{"compound": "Mo-Ni-Cu compound MoNiCu", "space_group": "P-6m2", "method": "LDA", "volume per atom [Å³/atom]": 12}
{"compound": "Ga2 Si1 Te1", "space_group": "I-42d", "system": "+2% uniaxial strain parallel to [001]", "method": "PBEsol", "remark": "without LO-TO splitting", "highest phonon wavenumber at q = 0 (without LO–TO splitting) [cm⁻¹]": 399}
{"compound": "rubidium scandium manganese chloride (RbScMnCl6)", "space_group": "P312", "method": "r2SCAN", "highest spin magnetic moment among all atomic sites [μ_B]": 4.569}
{"compound": "lithium tantalum oxide (LiTa3O8)", "space_group": "Cm", "method": "r2SCAN", "remark": "doubtful", "electron band mass [m₀]": 2.37}
{"compound": "HfTaRh6", "space_group": "P4/mmm", "method": "BLYP", "volume per atom [Å³/atom]": 16}
{"compound": "Ba-Al-Zn-Ga compound BaAlZn2Ga2", "space_group": "P-3m1", "system": "keeping the BaMgZn2Ga2 lattice", "method": "PBEsol", "DOS near E_F (about ±0.2 eV) [states/eV per atom]": 0.470, "intraband plasma frequency ω_p (isotropic average) [eV]": 5.671, "ω_p (basal plane) [eV]": 6.461, "intraband plasma energy for polarisation parallel to the c axis [eV]": 3.605, "ρ × λ (directional average) [10⁻¹⁶ Ω m²]": 13.06, "ab-plane ρ × λ [10⁻¹⁶ Ω m²]": 10.56}
{"compound": "Se8 Te3 W1", "space_group": "R-3m", "method": "r2SCAN+SOC", "remark": "doubtful: it includes the strain energy of another functional's geometry", "E_mix (ref. TeSe2 and WSe2, both R-3m) [meV/atom]": 16.65}
{"compound": "yttrium gold germanide (YAuGe)", "space_group": "P6_3mc", "method": "MACE-MPA-0 (machine-learned potential)", "volume per atom [Å³/atom]": 21, "measured": "volume = 20.52 Å³/atom (diffraction)"}
{"compound": "vanadium tantalum niobium carbide (V3Ta2NbC6)", "space_group": "P-3m1", "method": "PBEsol", "elastic stiffness constant C33 [GPa]": 583.7, "elastic stiffness constant C44 [GPa]": 257.3, "ν_H": 0.216, "longitudinal wave speed c_L in a polycrystal [km s⁻¹]": 8.113, "polycrystalline shear wave velocity [km s⁻¹]": 4.880, "θ_D from the mean sound velocity [K]": 748.4}
{"compound": "NaIn3As2Te2", "space_group": "P-4m2", "method": "optB86b-vdW", "remark": "doubtful: the gap is so narrow that the bands may be crossed or inverted", "computed energy band gap [eV]": 0.1}
{"compound": "barium iron rhodium phosphide (BaFeRhP2)", "space_group": "I-4m2", "method": "r2SCAN+rVV10", "DOS near E_F (about ±0.2 eV) [states/eV per atom]": 0.370}
{"compound": "lutetium indium tin oxide (Lu2InSn3O6)", "space_group": "C2/m", "method": "HSE06", "DOS near E_F (about ±0.4 eV) [states/eV per atom]": 0.112}
{"compound": "copper gallium aluminum oxide (Cu2GaAlO4)", "space_group": "P-3m1", "system": "under 8 GPa", "method": "HSE06", "computed energy band gap [eV]": 3.1, "measured": "CuAl0.5Ga0.5O2 (alloy, R-3m) at ambient pressure: band gap = 2.84 eV (optical absorption)"}
{"compound": "BaPtAs2", "space_group": "P2/m", "method": "r2SCAN", "lattice parameter a [Å]": 4.832, "cell parameter along the b axis [Å]": 4.068, "unit-cell edge length c [Å]": 5.306, "calculated density [g/cm3]": 7.844, "average nearest-neighbour interatomic distance [Å]": 2.685, "β angle of the conventional unit cell [deg]": 101.8}
{"compound": "chalcopyrite AgAlS2", "system": "under 1 GPa", "method": "r2SCAN+D3(BJ)", "static k value": 7}
{"compound": "Ge7 Si4 Sn1", "space_group": "P1", "system": "biaxial ε_∥ = +0.8%, (001) plane", "method": "r2SCAN", "largest Sn–ligand distance in the first coordination shell [Å]": 2.622, "out-of-plane strain normal to (001) [%]": -0.288}
{"compound": "B2NP", "space_group": "P-4m2", "system": "at 8 GPa", "method": "PBEsol", "remark": "without LO-TO splitting", "highest phonon wavenumber at q = 0 (without LO–TO splitting) [cm⁻¹]": 942}
{"compound": "tantalum zirconium carbide (Ta2Zr4C3)", "space_group": "P3m1", "method": "PBEsol", "ΔE_f [eV atom⁻¹]": -0.6}
{"compound": "lithium scandium selenide (LiScSe2)", "space_group": "R-3m", "method": "WC", "computed lowest direct bandgap [eV]": 1.852}
{"compound": "Ba2MgSi", "space_group": "Amm2", "method": "r2SCAN", "calculated density [g/cm3]": 3.610, "average nearest-neighbour interatomic distance [Å]": 3.142, "lattice parameter a [Å]": 4.710, "cell parameter along the b axis [Å]": 5.051, "unit-cell edge length c [Å]": 12.64, "average distance from the Mg site to its 2 nearest neighbors [Å]": 2.734}
{"compound": "cadmium zinc sulfide (CdZn2S3)", "space_group": "P6_3mc", "method": "PBEsol", "remark": "doubtful", "κ_L along the c axis at 300 K [W/m-K]": 8.632}
{"compound": "rutile VO2", "space_group": "P42/mnm", "system": "-0.75% biaxial strain in the (110) plane", "method": "PBEsol", "remark": "without LO-TO splitting", "highest phonon wavenumber at q = 0 (without LO–TO splitting) [cm⁻¹]": 713, "measured": "unstrained VO2 (low-temperature phase, P21/c): highest zone-centre phonon = 710 cm⁻¹ (infrared-active, E perpendicular to a_m, infrared spectroscopy)"}
{"compound": "C1 Ge2 Si2", "space_group": "Imm2", "method": "r2SCAN", "DOS near E_F (about ±0.2 eV) [states/eV per atom]": 0.034}
{"compound": "magnesium zinc oxide (MgZn4O5)", "space_group": "I4/m", "method": "N12", "volume per atom [Å³/atom]": 10}
{"compound": "silver aluminum chloride (AgAlCl4)", "space_group": "I-4", "method": "PET-OMAD-S+D3(BJ) (machine-learned potential)", "remark": "doubtful: it relaxed to a cell whose proportions differ from the given one's by over 8%", "minimum optical phonon frequency ω_min at the Γ point (imaginary modes negative) [cm⁻¹]": 41.76}
{"compound": "SnSiO4", "space_group": "C2221", "method": "PBEsol", "ΔE_f [eV atom⁻¹]": -2.1}
{"compound": "CdZn7S6Se2", "space_group": "P3m1", "method": "Stillinger-Weber (force field)", "volume per atom [Å³/atom]": 21}
{"compound": "Y-Ag-Ga compound YAg2Ga2", "space_group": "Fmmm", "method": "PBEsol", "volume per atom [Å³/atom]": 19}
{"compound": "TiNbAl2", "space_group": "Pmn21", "method": "HSE12s", "longitudinal wave speed c_L in a polycrystal [km s⁻¹]": 7.191, "polycrystalline shear wave velocity [km s⁻¹]": 4.138, "θ_D from the mean sound velocity [K]": 540.8}
{"compound": "tantalum iridium silicide (TaIrSi)", "space_group": "F-43m", "method": "BLYP", "remark": "without LO-TO splitting", "highest phonon wavenumber at q = 0 (without LO–TO splitting) [cm⁻¹]": 255}
{"compound": "Ta-Ti-Mo compound Ta3TiMo2", "space_group": "P4/mmm", "method": "HSE06", "ΔE_f [eV atom⁻¹]": -0.1}
{"compound": "C1 Ge5 Si2", "space_group": "P3m1", "method": "TASK", "DOS near E_F (about ±0.2 eV) [states/eV per atom]": 0.053}